At the GGA-PBE level, Li₃AsO₄ (I4/mmm, No. 139) (using the Li₃TaO₄ cell parameters) shows a calculated direct band gap of 1.488 eV. At the r²SCAN level, SrCo₂HfO₆ (R3̄c, No. 167) shows a highest spin magnetic moment among all atomic sites of 2.920 Bohr magnetons. At the GGA-PBE level, HfTeO₄ (Cmmm, No. 65) (remark: doubtful) shows an electron effective mass of 0.45 m₀. At the PW91 level, Hf₈Al₂C₃N₃ (P3̄m1, No. 164) shows a density of states within about 0.4 eV of the Fermi energy of 0.336 states/eV per atom. At the GGA-PBEsol level, GeSiCSn (Pmm2, No. 25) shows a maximum first-shell C–neighbour separation r_max of 1.874 Å. At the GGA-PBEsol level, cubic PbTiO3 (Pm-3m) shows a bulk modulus K of 190 GPa. Measurements on PbTiO3 (tetragonal perovskite, P4mm) find a bulk modulus of 82.4 GPa (298 K, Birch-Murnaghan fit with K0' fixed at 4, high-pressure X-ray diffraction). According to LDA, cubic BaTiO₃ (shear strain of +3.6% between the [110] and [001] directions) (remark: doubtful) has a hole conductivity effective mass (directional harmonic mean) of 1.111 m₀. At the rev-vdW-DF2 level, Fe₅B₂P (I4/mcm, No. 140) (ε_biax = +4.5% in the (001) plane) shows a density of states within about 0.4 eV of the Fermi energy of 0.992 states/eV per atom, a spin polarisation in the vicinity of the Fermi level of -40.99 % and a highest spin magnetic moment among all atomic sites of 1.924 Bohr magnetons. As measured, unstrained Fe5B2P (tetragonal, I4/mcm) has an ordered moment of 1.73 μB (for Fe, magnetization). According to BLYP, Ca₂PbO₄ (Pbam, No. 55) (remark: doubtful: it includes the strain energy of another functional's geometry) has a formation enthalpy of -2.3 eV atom⁻¹. At the GGA-PBEsol level, PbCdSeTe (P3m1, No. 156) shows a hole conductivity effective mass (directional harmonic mean) of 0.538 m₀. According to r²SCAN, TiAl (P2/m, No. 10) has a cell parameter a of 4.565 Å, a b-axis length of 3.094 Å, a c-axis length of 7.151 Å, a crystal density of 3.853 g/cm3, a mean NN distance of 2.712 Å and a cell angle beta (conventional cell) of 106.6 degrees. Measurements on TiAl (P4/mmm) find a density of 3.91 g/cm³. At the r²SCAN level, H₂MnFeO₄ (Pmc2₁, No. 26) shows a volume of 8 Å^3/atom. According to PET-OMat-S (machine-learned potential), InAl₂N₃ (P3m1, No. 156) ([112̄0] axis strained uniaxially by +3%) has a volume of 13 Å^3/atom. According to GGA-PBEsol, WGeSi (Cmcm, No. 63) (ε_biax = -1% in the (010) plane) has a strain energy of 4.418 meV per atom and an average in-plane stress (σ_xx + σ_yy)/2 (tensile > 0) of -5.031 GPa. At the LAK level, fcc W shows a density of states within about 0.2 eV of the Fermi energy of 1.193 states/eV per atom and a Fermi velocity averaged over the Fermi surface of 4.442 10⁵ m/s. According to GGA-PBEsol, GeSi₅ (Imm2, No. 44) (shear strain of +1.2% between the [100] and [001] directions) (remark: doubtful) has an electron effective mass of 0.27 m₀. At the GGA-PBEsol level, CrCuSeTe (P3m1, No. 156) ([0001] axis strained uniaxially by +1.6%) shows a cell parameter a of 3.856 Å, a c-axis length of 5.827 Å, a crystal density of 7.127 g/cm3, a mean NN distance of 2.629 Å, a minimum distance from Te to its nearest neighbors of 2.710 Å and a maximum first-shell Te–neighbour separation r_max of 2.717 Å. According to HSE06@PBE, alpha-cristobalite SiO₂ ([110] axis strained uniaxially by +2%) has a calculated band-gap energy of 7.3 eV. As measured, unstrained SiO2 (phase not stated) has a band gap of 9.0 eV (indirect). At the GGA-PBEsol level, alpha-YbH₂ ([100] axis strained uniaxially by +1%) shows a static k value of 9. At the LDA level, ordered CdSe₀.₇₅S₀.₂₅ (Pm3̄m, No. 221) (remark: doubtful) shows a density of states within about 0.2 eV of the Fermi energy of 0.197 states/eV per atom. According to MACE-MPA-0 (machine-learned potential), PtCoGeSi (P2₁/m, No. 11) (remark: without LO-TO splitting) has a highest phonon wavenumber at q = 0 (without LO–TO splitting) of 345 cm^-1. At the LDA level, Al₂NP (P3m1, No. 156) (ε_biax = +1% in the (0001) plane) shows a strain energy of 2.144 meV per atom and an average in-plane stress (σ_xx + σ_yy)/2 (tensile > 0) of 2.320 GPa. At the GGA-PBEsol level, ZrGe₂Si₃N₈ (C2, No. 5) (remark: without LO-TO splitting) shows a highest phonon wavenumber at q = 0 (without LO–TO splitting) of 939 cm^-1. At the HSE level, K₂ZnC₂O₆ (R3̄m, No. 166) shows a calculated direct band gap of 4.901 eV.